Computed values

Crystal; Space group; System; Theory; Remark; top zone-centre optical mode [cm^-1]; observed
vacancy-ordered double perovskite Cs2PtCl6; Fm-3m; +1.5% biaxial strain in the (001) plane; DFT-PBEsol; without LO-TO splitting; 333; unstrained Cs2PtCl6 (Fm-3m): highest zone-centre phonon 335 cm⁻¹ (powder, Raman)
zinc-blende CdO; -; -1% (110) biaxial strain; DFT (LDA); without LO-TO splitting; 366; unstrained CdO (rocksalt, Fm-3m): highest zone-centre phonon 262 cm⁻¹ (infrared measurements)
zinc-blende GaSb; #216; +3% strain along [111], no Poisson relaxation; MACE-MPA-0 (machine-learned potential); without LO-TO splitting; 193; GaSb (F-43m): highest zone-centre phonon 226 cm⁻¹ (by Raman scattering, on a bulk sample)
ordered HgS0.6Te0.4; #119; -; Stillinger-Weber (force field); without LO-TO splitting; 340; -